First-principles data

* B2 LuAg, Ga_Ag, sublattice concentration 1/16: GGA-PBE lattice parameter a 3.558 angstrom, mean distance between the dopant and its 8 nearest neighbours 3.069 angstrom, relative change in mean atomic volume -0.123 %
* C4 Ti3 W1 [R3̄m]: GGA-PBEsol lattice parameter a 3.039 angstrom, unit-cell parameter c 29.90 angstrom
* NiAl3 [Cmmm]: GGA-PBEsol lattice parameter a 5.200 angstrom, lattice parameter b 7.480 angstrom, unit-cell parameter c 2.858 angstrom
* Se2 Ta1 Te2 W1 [P3m1], N_Se (next to 3 W), 25% N doping, +2% biaxial strain in the (0001) plane: rev-vdW-DF2 lattice parameter a 3.557 angstrom, unit-cell parameter c 12.61 angstrom, mean distance between the dopant and its 3 nearest neighbours 2.145 angstrom, relative change in mean atomic volume -6.099 %
* C6 Si5 Sn1 [P3m1], Al_Si (site 1 of 5), sublattice concentration 1/15: GGA-PBE lattice parameter a 3.181 angstrom, unit-cell parameter c 15.75 angstrom, mean distance between the dopant and its 4 nearest neighbours 2.029 angstrom, relative change in mean atomic volume 0.754 %
* ordered AlP₀.₇₅Sb₀.₂₅ [R3m], C_P (site 1 of 3), sublattice concentration 1/12: GGA-PBEsol lattice parameter a 3.907 angstrom, unit-cell parameter c 39.24 angstrom, mean distance between the dopant and its 4 nearest neighbours 2.031 angstrom, relative change in mean atomic volume -3.592 %
* ε-Ti₂N: GGA-PBE lattice parameter a 4.954 angstrom, unit-cell parameter c 3.035 angstrom; vs experimental value: a = 4.945, c = 3.034 Å (database)
* NaAlGe [P4/nmm]: GGA-PBEsol lattice parameter a 4.151 angstrom, unit-cell parameter c 7.369 angstrom; vs experimental value: a = 4.164, c = 7.427 Å (diffraction)
* Bi2 S3 Sb2 Te3 [Cm]: GGA-PBEsol lattice parameter a 19.90 angstrom, lattice parameter b 4.127 angstrom, unit-cell parameter c 7.095 angstrom, calculated density 6.588 g/cm^3, average nearest-neighbor distance 2.798 angstrom, angle β between the conventional lattice vectors a and c 99.30 deg
* scheelite-type PbMoO₄, Nb_Mo, sublattice concentration 1/4: r²SCAN lattice parameter a 5.424 angstrom, unit-cell parameter c 11.85 angstrom, mean distance between the dopant and its 4 nearest neighbours 1.867 angstrom, relative change in mean atomic volume -2.896 %
* ordered Sc₀.₇₅In₀.₂₅N [I4/mmm]: GGA-PBEsol lattice parameter a 4.508 angstrom, unit-cell parameter c 9.056 angstrom
* ordered Ga₀.₅Al₀.₅P [P4̄m2]: r²SCAN lattice parameter a 3.867 angstrom, unit-cell parameter c 5.463 angstrom, calculated density 3.225 g/cm^3, average nearest-neighbor distance 2.367 angstrom, mean P–neighbor distance (4 nearest neighbors) 2.367 angstrom
* Fe1 Pd1 [R3̄m], Co_Fe, sublattice concentration 1/16: GGA-PBE lattice parameter a 2.718 angstrom, unit-cell parameter c 13.04 angstrom, mean distance between the dopant and its 12 nearest neighbours 2.687 angstrom, relative change in mean atomic volume -0.242 %
* pyrite CuS₂: GGA-PBE lattice parameter a 5.822 angstrom; vs experimental value: a = 5.79 Å (pyrite)
* Pb1 Se1 [I4/mmm]: rev-vdW-DF2 lattice parameter a 4.367 angstrom, unit-cell parameter c 6.153 angstrom, calculated density 8.101 g/cm^3, average nearest-neighbor distance 3.076 angstrom, mean Pb–neighbor distance (6 nearest neighbors) 3.084 angstrom; vs experimental value: Pb1 Se1 (rock salt, Fm-3m): density = 8.26 g/cm³
* Ge3Si3N8 [C2], Ga substituting for Ge (site 1 of 2), 1 in 6: GGA-PBE lattice parameter a 9.418 angstrom, lattice parameter b 6.728 angstrom, unit-cell parameter c 6.623 angstrom, mean distance between the dopant and its 4 nearest neighbours 1.907 angstrom, relative change in mean atomic volume 0.844 %
* Nb2 Se7 Te1 W2 [Cm]: PBE+D3(BJ) lattice parameter a 26.09 angstrom, lattice parameter b 3.382 angstrom, unit-cell parameter c 5.854 angstrom, calculated density 8.141 g/cm^3, average nearest-neighbor distance 2.563 angstrom, angle β between the conventional lattice vectors a and c 102.9 deg
* As1 Ga3 P2 [Cm], Hg_Ga (site 6 of 6), 8.33% Hg-doped: GGA-PBE lattice parameter a 13.17 angstrom, lattice parameter b 3.944 angstrom, unit-cell parameter c 11.31 angstrom, mean distance between the dopant and its 4 nearest neighbours 2.536 angstrom, relative change in mean atomic volume 1.569 %
* Na1 O2 Sc1 [R3̄m], with +4.5% equibiaxial strain applied parallel to (0001): GGA-PBEsol lattice parameter a 3.292 angstrom, unit-cell parameter c 15.89 angstrom; vs experimental value: unstrained Na1 O2 Sc1 (R-3m): a = 3.166, c = 16.27 Å (diffraction)
* C [Fd3̄m]: GGA-PBEsol lattice parameter a 3.551 angstrom, calculated density 3.563 g/cm^3, average nearest-neighbor distance 1.538 angstrom, minimum pair distance r_min (H atoms omitted) 1.538 angstrom; vs experimental value: a = 3.56 Å (diamond, 298 K), density = 3.5 g/cm³ (diamond, 300 K)
* B6 P1 [R3̄m]: r²SCAN lattice parameter a 5.978 angstrom, unit-cell parameter c 11.83 angstrom; vs experimental value: a = 5.984, c = 11.85 Å (boron carbide type, 300 K, X-ray diffraction)
* BiTaS4 [Cm]: r²SCAN+D3(BJ) lattice parameter a 12.31 angstrom, lattice parameter b 3.515 angstrom, unit-cell parameter c 6.587 angstrom
* ordered Sn₀.₃₇₅Si₀.₆₂₅ [P3m1]: GGA-PBEsol lattice parameter a 4.074 angstrom, unit-cell parameter c 13.78 angstrom
* ordered Ga₀.₂₅Al₀.₇₅N [P4̄3m], O_N, sublattice concentration 1/16: GGA-PBEsol lattice parameter a 4.413 angstrom, mean distance between the dopant and its 4 nearest neighbours 1.983 angstrom, relative change in mean atomic volume 0.396 %